Calculated properties

Hf₂LaNaO₆ [No. 44] was studied in DFT-PBEsol (remark: doubtful), where its electron effective mass equals 1.09 m0. the (1 1 0) SnTiS₄ surface [No. 74] (film thickness 7.6 Å) was studied in MACE-MPA-0+D3(BJ) (machine-learned potential), where its specific surface energy equals 0.58 J m-2. Within AM05, a neutral N vacancy (next to 4 Hf and 2 Ti) in HfTiCN [No. 119] (32-atom supercell, referenced to the pure elements) (remark: doubtful: it includes the strain energy of another functional's geometry) is found to have a defect formation energy of 3.81 eV. the (11-20) ZnCd₂MgO₄ surface [No. 156] (film thickness 8.5 Å) was studied in MACE-MPA-0 (machine-learned potential), where its specific surface energy equals 0.72 J m-2. Within PBE+D3(BJ), InSbSe₃ [No. 12] is found to have an atomic volume of 25.6 A^3/atom. Within PET-OMAD-S (machine-learned potential), MoWSi₄ [No. 67] (remark: without LO-TO splitting) is found to have a highest phonon wavenumber at q = 0 (without LO–TO splitting) of 421 1/cm. Within DFT-PBE, Se-site I in PdSe₂ [No. 205] (1 of 16 replaced) is found to have a lattice parameter a of 6.303 Å, an average distance from the impurity site to the 4 nearest atoms of 2.837 Å and a ΔV_atom/V_atom of 1.669 %. Within DFT-PBE, Ni₁₂Ge₂AlSi [No. 139] is found to have a magnetic moment of 0.03 μ_B/atom. Within DFT-PBE, Al₂AsSb [No. 156] is found to have a lattice parameter a of 4.221 Å and a lattice parameter c of 6.949 Å. Within rev-vdW-DF2, a sheet of W₂S₃Se [No. 10] (4-layer slab) is found to have a mean nearest-neighbor separation of 2.435 Å, a thickness between the outermost atoms of 22.20 Å and an avg. interlayer spacing of 6.263 Å. Within DFT-PBE, the (1 1 1) CaF2-type CoSi₂ surface (film thickness 9.2 Å) is found to have a near-Fermi-level density of states (DOS, window half-width ≈ 0.2 eV) of 0.661 states/eV per atom. SnSiO₄ [No. 5] was studied in DFT-r2SCAN (remark: doubtful), where its direction-averaged hole mass m_h (harmonic mean) equals 1.874 m0. Within DFT-r2SCAN, the (11-20) surface of CaFCl [P63/mmc] (5.9 Å film) is found to have a mean nearest-neighbor separation of 2.376 Å, a slab thickness between the outermost nuclei of 4.322 Å and a shortest interatomic contact of 2.118 Å. FeMnRu₂La₄Si₄ [No. 121] was studied in DFT-PBE, where its magnetic moment equals 0.20 μ_B/atom. Within HSE06@PBE, the (1 1 0) ZnMgO₂ surface [No. 123] (film thickness 10.6 Å) is found to have a theoretical band gap of 3.01 eV. Experiment gives ZnMgO2 (alloy, P63mc) a band gap of 4.5 eV (film). GaScN₂ [No. 156] was studied in DFT-PBE, where its E_f equals -1.00 eV per atom. Within DFT-PBE, a neutral N vacancy (next to 6 Ti) in ZrTi2N3 [P-3m1] (24-atom cell) is found to have a near-Fermi-level density of states (DOS, window half-width ≈ 0.4 eV) of 0.440 states/eV per atom. the (1 1 0) CoMnB₄ surface [No. 25] (film thickness 7.1 Å) was studied in DFT (LDA), where its theoretical band gap equals 0.00 eV. Within PBEsol+D3(BJ), a sheet of Ga4SeS3 [Cm] (2 layers) (remark: doubtful) is found to have an ionization energy of 5.78 eV. Ni-site Fe in breithauptite (NiSb) (25% Fe doping) was studied in DFT-PBEsol, where its lattice parameter a equals 3.884 Å, its lattice parameter c equals 5.110 Å, its average distance from the impurity site to the 8 nearest atoms equals 2.557 Å and its ΔV_atom/V_atom equals -0.900 %. Within DFT-PBE, Zn₂SiGeP₄ [No. 82] is found to have a static ε_r of 13.2. Sn-site Ga in PtSnSe₄ [No. 164] (1 of 4 replaced) was studied in MACE-MPA-0 (machine-learned potential) (remark: doubtful: it includes the strain energy of another functional's geometry), where its ΔE_sub equals 0.10 eV. Within DFT-r2SCAN, a neutral K interstitial in K5Cl3Br2 [C2/m] (30-atom cell, from the pure elements) (remark: doubtful: it includes the strain energy of another functional's geometry) is found to have a defect formation energy of 2.29 eV. Within DFT-PBEsol, MoWN₂ [No. 156] is found to have a near-Fermi-level density of states (DOS, window half-width ≈ 0.4 eV) of 0.376 states/eV per atom.